First-principles data

We ran PET-OMat-S (machine-learned potential) on Sn2GeTe3 in P-3m1 (+2.4% shear strain between [1-100] and [0001]) and found that its energy relative to the unstrained cell is 2.308 meV/atom and its shear stress is 0.995 GPa.
When rock-salt PbSe (ε = +1.6% along [110], all other strain components zero) is calculated with PET-MAD-S 1.6 (machine-learned potential), the energy relative to the unstrained cell is 1.745 meV/atom and the uniaxial stress, positive in tension is 1.158 GPa.
When h-BN in P63/mmc is calculated with rev-vdW-DF2, the elastic constant C33 is 36.18 GPa, the elastic constant C44 is 3.91 GPa and the Poisson's ratio (Hill average) is 0.226. Measurements on it find a C33 of 24.5 GPa (hexagonal layered, Brillouin scattering), a C44 of 2.52 GPa (hexagonal, pyrolytic) and a Poisson's ratio of 0.23 (hexagonal).
We ran hybrid DFT (HSE06) on Ba2Bi2Te5 in P-3m1 (in the Pb2Bi2Te5 lattice) and found that its calculated band gap is 0.00 eV.
We ran PBEsol+U on SrPbTi2O6 in Cmcm (remark: doubtful) and found that its mean electron effective mass is 0.71 electron masses.
We ran PET-OMAD-S (machine-learned potential) on CuAl3 in P-3m1 and found that its bulk modulus is 87 GPa.
We ran DFT (LDA) on Pb2ZrHfO6 in P4/mmm and found that its volume is 13.7 Å³ per atom.
When VReSTe3 in P3m1 (at 2 GPa) is calculated with DFT (LDA), the density of states within about 0.2 eV of the Fermi level is 0.886 states/eV per atom.
When Ti3VSi3Ge in Pm is calculated with PET-OMat-S (machine-learned potential), the lowest optical phonon at the zone centre (negative if imaginary) is 139.5 cm⁻¹.
When W2Mo2SSe7 in P3m1 ((0001) plane strained biaxially by -0.5%) is calculated with PBE+D3(BJ), the mean electron effective mass is 0.54 electron masses.
We ran PW91 on cubic perovskite CaMoO3 in Pm-3m and found that its density of states within about 0.2 eV of the Fermi level is 0.370 states/eV per atom.
When ZnAl2CSi in P3m1 (3 GPa) is calculated with LAK, the density of states within about 0.2 eV of the Fermi level is 0.093 states/eV per atom.